{"compound": "trigonal ordered In0.5Ga0.5P0.25Sb0.75", "space_group": "P3m1", "system": "under 6 GPa", "method": "LAK", "cell volume per atom [Å3/atom]": 28.4}
{"compound": "monoclinic FrAg2CuTe2", "space_group": "C2/m", "method": "GAM", "remark": "doubtful: it relaxed to a cell whose proportions differ from the given one's by over 8%", "ΔH_f [eV/atom]": -0.32}
{"compound": "tetragonal CoIn6", "space_group": "P4/mmm", "system": "+1% [100] uniaxial strain", "method": "PET-OMat-S (machine-learned potential)", "cell volume per atom [Å3/atom]": 24.0}
{"compound": "trigonal Fe2Ga", "space_group": "P-3m1", "method": "DFT-PBEsol", "K_0 [GPa]": 178}
{"compound": "triclinic InPS3Se", "space_group": "P1", "method": "PET-OMat-S (machine-learned potential)", "remark": "without LO-TO splitting", "highest-frequency Γ mode without LO–TO splitting [cm^-1]": 523}
{"compound": "Zn2AlBiO6", "space_group": "R3", "method": "DFT-r2SCAN", "average electron effective mass [m_0]": 0.25}
{"compound": "cubic Ta7Co", "space_group": "Im-3m", "method": "PET-OMat-S (machine-learned potential)", "ΔH_f [eV/atom]": 0.01}
{"compound": "YPtAlGe", "space_group": "Cmcm", "system": "-3% biaxial strain in the (001) plane", "method": "DFT-r2SCAN", "cell volume per atom [Å3/atom]": 18.8}
{"compound": "monoclinic FeCoNi2B4", "space_group": "Pm", "method": "MACE-MPA-0 (machine-learned potential)", "ΔH_f [eV/atom]": -0.30}
{"compound": "orthorhombic Ru2NiSn3", "space_group": "Cmmm", "system": "at the lattice parameters of Fe2NiSn3", "method": "DFT-HSE06", "average DOS within approximately ±0.2 eV of the Fermi level [states/eV per atom]": 0.312, "largest single-site spin moment (m_max) [Bohr magnetons]": 0.944}
{"compound": "NaSrGeNbO6", "space_group": "F-43m", "method": "BEEF-vdW", "Poisson's ratio from the Hill-averaged bulk and shear moduli": 0.240, "longitudinal sound speed in the polycrystalline material [km s⁻¹]": 7.757, "transverse acoustic velocity v_T in polycrystalline form [km s⁻¹]": 4.535, "θ_D from elastic constants [K]": 655.6}
{"compound": "orthorhombic YAuSnS3", "space_group": "Cmcm", "system": "+1.5% biaxial strain parallel to (001)", "method": "DFT-r2SCAN", "average electron effective mass [m_0]": 0.44}
{"compound": "trigonal ordered HfPtS1.5Se2.5", "space_group": "P3m1", "system": "-2% [1-100] uniaxial strain", "method": "r2SCAN+D3(BJ)", "strain energy [meV/atom]": 3.921, "uniaxial stress (tension positive) [GPa]": -2.735}
{"compound": "monoclinic Mg2Ta2O7", "space_group": "C2/m", "method": "HSE06+BSE", "binding energy E_bind of the lowest momentum-direct exciton [eV]": 1.391, "lowest bright exciton energy [eV]": 4.194, "strong-absorption edge at α = 10 × 10⁴ cm⁻¹ [eV]": 4.362, "R at 589 nm [%]": 10.25, "real part of the complex refractive index at 589 nm": 1.942}
{"compound": "hexagonal W3VSe8", "space_group": "P-6m2", "system": "+0.8% biaxial strain parallel to (10-10)", "method": "MS0", "magnetization M [μB/atom]": 0.08}
{"compound": "trigonal BaSi2", "space_group": "P-3m1", "system": "-0.75% biaxial strain in the (11-20) plane", "method": "r2SCAN+D3(BJ)", "average DOS within approximately ±0.2 eV of the Fermi level [states/eV per atom]": 0.296, "avg. Fermi velocity v_F [10⁵ m/s]": 5.885}
{"compound": "tetragonal Zr8NiPdGa2", "space_group": "P422", "method": "DFT-r2SCAN", "mass density [g cm⁻³]": 7.205, "average nearest-neighbour interatomic distance [Å]": 2.758, "cell length a [Å]": 6.672, "cell parameter along the c axis [Å]": 5.356, "average of the 10 shortest interatomic distances from the Pd site [Å]": 2.806}
{"compound": "cubic Fe2Pt", "space_group": "Fd-3m", "system": "moments aligned ↑↑↓↓", "method": "DFT-PBEsol", "remark": "doubtful", "average DOS within approximately ±0.2 eV of the Fermi level [states/eV per atom]": 1.224, "energy relative to the FM-initialized state [meV per Fe atom]": 192.7}
{"compound": "rhombohedral KCrSe2", "space_group": "R-3m", "method": "DFT-PBEsol", "largest single-site spin moment (m_max) [Bohr magnetons]": 2.989, "magnetocrystalline anisotropy energy (positive for an easy axis) [meV/atom]": 0.012, "uniaxial magnetocrystalline anisotropy constant K_u (positive for easy axis) [MJ/m³]": 0.082, "orbital part of the moment on the most strongly magnetic element [Bohr magnetons]": 0.003}
{"compound": "hexagonal Zr3Ir2RhAl3", "space_group": "P-62m", "method": "DFT-PBEsol", "frequency of the lowest Γ-point optical mode (negative values denote imaginary frequencies) [cm^-1]": 112.1}
{"compound": "tetragonal ordered PbZr0.5Ti0.5N2", "space_group": "P4mm", "method": "DFT-PBEsol", "remark": "doubtful: the gap is so narrow that the bands may be inverted", "harmonic average of the effective mass of holes over crystal directions [m_0]": 0.274}
{"compound": "monoclinic Na2LuScTe4", "space_group": "P2/m", "method": "DFT-PBEsol", "mass density [g cm⁻³]": 5.569, "average nearest-neighbour interatomic distance [Å]": 3.006, "cell length a [Å]": 7.331, "unit cell dimension b [Å]": 4.238, "cell parameter along the c axis [Å]": 7.842, "lattice angle β of the conventional cell [deg]": 108.2}
{"compound": "monoclinic C10H16N2O3Se4", "space_group": "C2/c", "method": "HSE06+D3(BJ)", "calculated smallest direct gap [eV]": 3.470}
{"compound": "monoclinic ordered MgGeP0.5Sb1.5", "space_group": "C2", "method": "DFT-HSE06", "cell volume per atom [Å3/atom]": 28.7}
{"compound": "tetragonal ordered Cu4Sn0.5Ge0.5", "space_group": "P422", "system": "-0.5% [110] uniaxial strain", "method": "r2SCAN+SOC", "cell volume per atom [Å3/atom]": 14.0}
{"compound": "cubic TiRuRhAl", "space_group": "F-43m", "system": "-1.2% biaxial strain parallel to (110)", "method": "PET-MAD-S 1.6 (machine-learned potential)", "strain energy [meV/atom]": 4.857, "average in-plane stress (tensile positive) [GPa]": -4.753}
{"compound": "orthorhombic NaLi3ZrSe2S2", "space_group": "Cmm2", "method": "DFT-r2SCAN", "strong-absorption edge at α = 10 × 10⁴ cm⁻¹ [eV]": 3.776, "R at 589 nm [%]": 13.66, "real part of the complex refractive index at 589 nm": 2.172, "imaginary part of the refractive index at 589 nm": 0.000, "real part of the complex refractive index at 193 nm": 1.565, "imaginary part of the refractive index at 193 nm": 1.290}
{"compound": "monoclinic Cd5HgO6", "space_group": "C2/m", "system": "+1.6% biaxial strain parallel to (001)", "method": "DFT-r2SCAN", "cell length a [Å]": 5.921, "unit cell dimension b [Å]": 10.23, "cell parameter along the c axis [Å]": 5.745, "mass density [g cm⁻³]": 8.739, "average nearest-neighbour interatomic distance [Å]": 2.351, "shortest Cd nearest-neighbour distance [Å]": 2.317}
{"compound": "trigonal ordered Cd0.125Zn0.875O", "space_group": "P3m1", "system": "+1% biaxial strain parallel to (11-20)", "method": "DFT-r2SCAN", "strain energy [meV/atom]": 1.392, "average in-plane stress (tensile positive) [GPa]": 1.865}
{"compound": "cubic ZrTl6", "space_group": "Fm-3m", "system": "at the lattice parameters of ZrIn6", "method": "DFT-r2SCAN", "remark": "doubtful", "average DOS within approximately ±0.2 eV of the Fermi level [states/eV per atom]": 0.422}
{"compound": "UAs", "space_group": "Fm-3m", "method": "DFT (LDA)", "cell volume per atom [Å3/atom]": 22.3, "experimental value": "volume 23.96 Å³/atom (diffraction)"}
{"compound": "monoclinic Sr2RuFeO6", "space_group": "C2/m", "system": "+1% [100] uniaxial strain", "method": "PET-OMat-S (machine-learned potential)", "cell volume per atom [Å3/atom]": 12.4}